Q: What does WC give for gamma-Au9In4?
A: The density of electronic states g(E) within roughly 0.4 eV on either side of the Fermi level is 0.219 states/eV per atom.

Q: What does r²SCAN give for orthorhombic FePtO3 (No. 65)?
A: The power reflection coefficient at 589 nm is 29.11 %, the n at 589 nm is 3.035, the extinction coefficient at 589 nm is 0.918, the n at 193 nm is 1.790 and the extinction coefficient at 193 nm is 1.516.

Task: estimate the rev-vdW-DF2 result for CuAgC8P6 (Cm).
Answer: atomic volume 18.9 Å³/atom

Q: What does rVV10 give for monoclinic C4Br2F6Te (No. 15) (under 4.5 GPa)?
A: The atomic volume is 14.8 Å³/atom.

Q: What does RPA@r²SCAN give for TaPt3 (Fm-3m)?
A: The enthalpy of formation is -0.44 eV/atom.

Task: estimate the optB86b-vdW result for tetragonal MnIr2Al3 (No. 123) (biaxial ε∥ = -1.2%, (110) plane).
Answer: density of electronic states g(E) within roughly 0.2 eV on either side of the Fermi level 0.452 states/eV per atom, near-EF spin polarization -72.00 % and largest single-site spin moment (m_max) 1.508 μ_B

Q: What does GGA-PBEsol give for orthorhombic Pt5Ru (No. 65) (remark: doubtful: two programs disagree under PBEsol)?
A: The extinction coefficient at 589 nm is 5.298.

Task: estimate the vdW-DF-cx result for rhombohedral MgZn3S4 (No. 160).
Answer: theoretical minimum direct energy gap 2.369 eV
When Zn0.75Mg0.25S (alloy, P63mc) is measured, the band gap is 3.95 eV (film, 300 K, optical transmission).

Task: estimate the MACE-MPA-0+D3(BJ) (machine-learned potential) result for Ca2HfO4 (I4/mmm) (at 15 GPa).
Answer: single-crystal elastic constant C44 56.56 GPa, VRH Poisson's ratio 0.319, isotropic aggregate VP 7.337 km/s, speed of sound (shear waves, polycrystal) 3.784 km/s and elastic Debye temperature θD 537.3 K

Q: What does PET-MAD-S 1.6+D3(BJ) (machine-learned potential) give for orthorhombic Cu4Cd2HfSnS8 (No. 38) (under uniaxial strain of +1.6% in the [100] direction)?
A: The atomic volume is 20.8 Å³/atom.

Q: What does GGA-PBEsol give for rhombohedral La4RhAu2In (No. 166)?
A: The density of electronic states g(E) within roughly 0.2 eV on either side of the Fermi level is 0.729 states/eV per atom.

Task: estimate the optB88-vdW result for CdP2 (Pna21) (+2% biaxial strain in the (100) plane).
Answer: CBM effective mass 0.56 m_e

Q: What does r²SCAN+SOC give for tetragonal Sc5PdIn4 (No. 123) (remark: doubtful: it includes the strain energy of another functional's geometry)?
A: The enthalpy of formation is -0.63 eV/atom.

Task: estimate the HSE result for hexagonal SrAg3Al2 (No. 191).
Answer: atomic volume 21.0 Å³/atom

Task: estimate the HSE result for trigonal Mg3Cd2HgSe6 (No. 156) (under 4 GPa).
Answer: atomic volume 25.9 Å³/atom

Q: What does PBEsol+DMFT give for tetragonal Pt4NiCu5 (No. 123) (biaxial ε∥ = +2%, (001) plane)?
A: The largest long-lived d-shell local moment in the paramagnetic state is 0.463 μ_B, the largest instantaneous d-electron local moment is 1.005 μ_B and the quasiparticle mass enhancement is 1.208.

Q: What does MACE-MPA-0+D3(BJ) (machine-learned potential) give for Sr2HfO4 (I4/mmm) (at 15 GPa)?
A: The single-crystal elastic constant C44 is 61.64 GPa, the VRH Poisson's ratio is 0.310, the isotropic aggregate VP is 6.615 km/s, the speed of sound (shear waves, polycrystal) is 3.472 km/s and the elastic Debye temperature θD is 481.1 K.

Task: estimate the LDA result for tetragonal Hf5Ir4Co (No. 123) (remark: not the ground state).
Answer: magnetization M 0.00 μB per atom

Q: What does GGA-PBEsol give for monoclinic HfO2 (No. 14)?
A: The atomic volume is 11.3 Å³/atom.
In the lab, HfO2 (P21/c) shows a volume of 11.53 Å³/atom (diffraction).

Task: estimate the PET-OMAD-S (machine-learned potential) result for rhombohedral In2Ga2BSb5 (No. 160) (remark: without LO-TO splitting).
Answer: highest Γ-point phonon frequency 520 1/cm

Q: What does GGA-PBEsol give for monoclinic SrCaPd2Cd4Si2 (No. 5)?
A: The enthalpy of formation is -0.39 eV/atom.

Q: What does PET-OMAD-S (machine-learned potential) give for hexagonal Pd2Si (No. 194) (remark: without LO-TO splitting)?
A: The highest Γ-point phonon frequency is 336 1/cm.

Q: What does OFR2 give for rhombohedral Sc4CoCu2Ga (No. 166)?
A: The theoretical energy band gap is 0.00 eV.

Task: estimate the r²SCAN+D3(BJ) result for monoclinic C6H8N2Te2 (No. 14) (under 4.5 GPa).
Answer: theoretical density 3.321 g/cc, mean distance to the closest neighbouring atom 1.320 Å and average first-shell bond length around the Te site 2.729 Å

Q: What does MS0 give for orthorhombic Pt5Zn3 (No. 65)?
A: The enthalpy of formation is -0.45 eV/atom.

Task: estimate the B3LYP result for trigonal Ti2SnS6 (No. 164).
Answer: theoretical minimum direct energy gap 1.626 eV

Task: estimate the GGA-PBEsol result for Ta2Mn3Ge (R-3m) (spins parallel).
Answer: atomic volume 13.3 Å³/atom

Task: estimate the LDA+SOC result for cubic AgSbAs (No. 198) (under 1 GPa).
Answer: density of electronic states g(E) within roughly 0.4 eV on either side of the Fermi level 0.461 states/eV per atom

Q: What does r²SCAN give for rhombohedral Ga5Al3N4As4 (No. 160) (fixed Ga5Al3N4P4 cell)?
A: The mean distance to the closest neighbouring atom is 2.081 Å and the average nearest-neighbor distance at the 4-coordinate As site is 2.301 Å.

Task: estimate the r²SCAN result for tetragonal ScMnPd6 (No. 123).
Answer: atomic volume 15.3 Å³/atom

Task: estimate the MN12-SX result for tetragonal Ba5As2OTe (No. 123) (fixed Ba5Sb2OTe cell).
Answer: theoretical energy band gap 0.99 eV

Task: estimate the GW (G₀W₀@HSE06) result for orthorhombic MgHg2Zn3S6 (No. 25) (under 2 GPa).
Answer: theoretical energy band gap 2.42 eV